AuCu I by DFT (PBEsol) (remark: doubtful) → a 2.824 angstrom; vs lab value: a = 2.8, c = 3.67 Å (X-ray diffraction)
CoCu2 [Fm-3m], Ru substituting for Co, 12.5% Ru by DFT (PBEsol) → D(E) averaged from about 0.4 eV below to about 0.4 eV above E_F 1.270 states/eV per atom, spin polarisation near the Fermi level -67.65 %
lithium aluminum sulfide LiAlS2 [R3m], (11-20) face, 3.8 Å slab by HSE06@PBE → ionization potential 7.2 eV
KNa2BN2 [I4/mmm], Pb(Na), substituted fraction x = 1/10 by LAK (remark: doubtful: it includes the strain energy of another functional's geometry) → energy of substitution 3.0 eV
HfTeF2 [P4/mmm], vanadium atom occupying a Hf lattice site, substituted fraction x = 1/8 by DFT (PBEsol) (remark: doubtful: the moment doesn't fit the electron count, so bands are partly filled on this k-mesh) → total spin magnetic moment of the cell 1.564 μB, maximum site-projected spin moment 1.993 μB
Mg-Zr-Tl compound Mg3Zr3Tl2 [Amm2], Nb(Zr) (site 1 of 2), 8.33% Nb doping by DFT (LDA) → a 4.841 angstrom, lattice parameter b 6.575 angstrom, c lattice constant 10.48 angstrom, ⟨d_NN⟩ (dopant site, 12-fold coordination) 3.084 angstrom, change in average atomic volume -0.829 %
zinc-blende AlP(110) surface [F-43m], 5.8 Å slab by DFT (r2SCAN) → ionization potential 5.8 eV
Hf3ZrS2Se4Te2, sheet by DFT (r2SCAN) → formation energy per atom -1.5 eV atom⁻¹
InGaN2 [Pm] by GFN1-xTB (tight binding) → mean atomic volume 15 Å³/atom
Co-Pt compound Co5Pt [P2/m] by PET-OMat-S (machine-learned potential) → formation energy per atom 0.0 eV atom⁻¹
ordered Mg0.25Hg0.25Zn0.5S [P3m1], neutral V(Hg), 32 atoms per supercell, pure elements as reference by PET-OMat-S (machine-learned potential) → defect formation enthalpy ΔH_f 2.2 eV
TaNbCN [P3m1], F substituting for N, under -2.4% of biaxial strain in the (0001) plane (on the ordered crystal's own axes), 11.1% F by DFT (PBE) → a 3.189 angstrom, c lattice constant 6.085 angstrom, ⟨d_NN⟩ (dopant site, 4-fold coordination) 2.426 angstrom, change in average atomic volume 0.787 %
ordered Ge0.5Si0.5O2 [C222_1], Ga(Ge), substituted fraction x = 1/4 by WC (remark: doubtful: it includes the strain energy of another functional's geometry) → energy of substitution 2.4 eV
barium tin lead sulfide Ba4Sn3PbS8 [P1] by DFT (r2SCAN) → mean atomic volume 30 Å³/atom
KLiBiNbO6 [R3] by MACE-MPA-0 (machine-learned potential) → formation energy per atom -1.9 eV atom⁻¹
Co-Pd compound Co2Pd [P-3m1], (11-20) face, 3.8 Å slab by DFT (PBE) → total magnetic moment per atom 1.4 μ_B/atom
scandium gallium oxide ScGaO3 [R-3] by DFT (PBE) → mean atomic volume 11 Å³/atom
indium phosphide InP, thin (110)-oriented layer, thickness ~8 Å, N replacing the outermost P atoms by DFT (r2SCAN) → E_vac − E_CBM 4.8 eV
Sb4SeTe5 [C2/m] by DFT (PBE) → closest atom–atom distance 3.004 angstrom
1T-TiTe2 [P-3m1], sheet, 2 layers by DFT (LDA) → electron work function 5.1 eV; vs lab value: TiTe2 (1T-CdI2 type, P-3m1): work function 5.5 eV ((001) face, very-low-energy electron diffraction)
wurtzite BN, neutral V(B), biaxially strained by +1.5% in the (0001) plane, cell of 48 atoms by hybrid DFT (HSE06) → calculated largest spacing between adjacent energy levels near the Fermi level 4.564 eV, calculated ε(lowest unoccupied) − ε(highest occupied) 1.999 eV, total spin magnetic moment of the cell 3 μB, maximum site-projected spin moment 0.480 μB; vs lab value: undoped BN (hexagonal, P63/mmc): band gap 5.95 eV (single crystal, direct)
fcc Ir [Fm-3m] by WC → D(E) averaged from about 0.4 eV below to about 0.4 eV above E_F 0.991 states/eV per atom, orientationally averaged unscreened plasma frequency 10.41 eV, orientationally averaged ρλ figure of merit 3.747 10⁻¹⁶ Ω m²; vs lab value: Ir (Fm-3m): product of resistivity and mean free path 3.8 10⁻¹⁶ Ω m² (film, 295 K, by Fuchs' model, Fuchs-Sondheimer fit of resistivity against thickness)
InGaAl4As6 [P2] by DFT (r2SCAN) → a 5.752 angstrom, lattice parameter b 5.754 angstrom, c lattice constant 9.055 angstrom
niobium nitride NbN [I4_1md], (110) face, 17.5 Å slab by HSE06@PBE → calculated band gap E_g 0.8 eV; vs lab value: bulk NbN (phase not stated): band gap 0 eV (a metal, no gap)